Calculated properties

| formula | space group | case | lab value | method | result |
|---|---|---|---|---|---|
| Na2MgNiF7 | Imma | - | - | PBE+U | a-axis length 7.212 Å; cell parameter along the b axis 10.25 Å; c 7.511 Å |
| GeBiSb3Te7 | P3m1 | - | - | rev-vdW-DF2 | a-axis length 4.325 Å; c 23.73 Å; D_calc 6.651 g/cm3; average nearest-neighbour interatomic distance 3.044 Å; min. Ge–1NN distance 3.007 Å; maximum distance from Ge to its first-shell neighbors 3.010 Å |
| monoclinic ZnMg5O6 | C2/m, No. 12 | ε_biax = -0.75% in the (010) plane | - | DFT-PBE | a-axis length 15.54 Å; cell parameter along the b axis 3.027 Å; c 5.180 Å; D_calc 4.090 g/cm3; average nearest-neighbour interatomic distance 2.107 Å; min. O–1NN distance 2.097 Å |
| orthorhombic MoW2TaSe8 | Pmm2, No. 25 | ε_biax = +2% in the (010) plane | - | PBE+D3(BJ) | a-axis length 3.385 Å; cell parameter along the b axis 12.57 Å; c 5.867 Å; D_calc 8.490 g/cm3; average nearest-neighbour interatomic distance 2.555 Å; min. Mo–1NN distance 2.551 Å |
| monoclinic Ga6N5P | Cm, No. 8 | uniaxial [010] strain of +3% | - | DFT-PBEsol | a-axis length 17.00 Å; cell parameter along the b axis 3.378 Å; c 5.347 Å; D_calc 5.617 g/cm3; average nearest-neighbour interatomic distance 1.981 Å; min. P–1NN distance 2.224 Å |
| HfTiNb2N4 | Pmm2 | - | - | DFT-r2SCAN | a-axis length 3.008 Å; cell parameter along the b axis 5.422 Å; c 5.196 Å; D_calc 9.173 g/cm3; average nearest-neighbour interatomic distance 2.184 Å |
| trigonal ordered GaTe0.125Se0.875 | P3m1, No. 156 | - | - | PBE+D3(BJ) | a-axis length 3.819 Å; c 32.02 Å; D_calc 5.083 g/cm3; average nearest-neighbour interatomic distance 2.480 Å; min. Te–1NN distance 2.612 Å; maximum distance from Te to its first-shell neighbors 2.612 Å |
| monoclinic Ge2BiSb3Te8 | Pm, No. 6 | - | - | DFT-r2SCAN | a-axis length 7.394 Å; cell parameter along the b axis 4.303 Å; c 14.09 Å; D_calc 6.571 g/cm3; average nearest-neighbour interatomic distance 2.888 Å; β (conventional cell) 101.2 deg |
| monoclinic ZnC2Se2 | Pc, No. 7 | pressure: 2 GPa | - | DFT-PBEsol | a-axis length 5.096 Å; cell parameter along the b axis 4.388 Å; c 6.792 Å; D_calc 5.626 g/cm3; average nearest-neighbour interatomic distance 1.809 Å; min. Se–1NN distance 1.913 Å |
| PdPt3Ge4 | Pm | - | - | DFT-PBE | a-axis length 5.822 Å; cell parameter along the b axis 3.712 Å; c 6.213 Å; D_calc 12.15 g/cm3; average nearest-neighbour interatomic distance 2.513 Å; β (conventional cell) 90.08 deg |
| monoclinic Cr2CaGeO6 | Cc, No. 9 | - | - | PBE+U | a-axis length 10.17 Å; cell parameter along the b axis 8.768 Å; c 5.153 Å; β (conventional cell) 90.20 deg |
| Ti2CSn MAX phase | - | ε_biax = +1.6% in the (0001) plane | unstrained Ti2CSn (P63/mmc): a = 3.163, c = 13.675 Å, density = 6.36 g/cm³ | DFT-PBEsol | a-axis length 3.190 Å; c 13.51 Å; D_calc 6.316 g/cm3; average nearest-neighbour interatomic distance 2.339 Å; min. Ti–1NN distance 2.140 Å; maximum distance from Ti to its first-shell neighbors 2.140 Å |